First-principles data

Within PBEsol, tetragonal BPtRh$_{2}$Sc in No. 123 is found to have an elastic constant C33 of 438.9 GPa, an elastic constant C44 of 63.35 GPa, a Poisson's ratio (Hill average) of 0.311, a longitudinal speed of sound in a polycrystal of 5.601 km/s, a transverse speed of sound in a polycrystal of 2.932 km/s and an elastic Debye temperature of 406.7 K. C54-Si$_{2}$Ti (under biaxial strain of +2% in the (010) plane) was studied in r2SCAN, where its volume equals 14.5 Å³ per atom. In the lab, unstrained Si2Ti (Fddd) shows a volume of 14.14 Å³/atom (diffraction). rhombohedral CGe in No. 166 was studied in HSE06, where its calculated band gap equals 1.21 eV. Within SevenNet-0+D3(BJ) (machine-learned potential), tetragonal AgInO$_{4}$Zn$_{2}$ in No. 121 is found to have a volume of 14.1 Å³ per atom.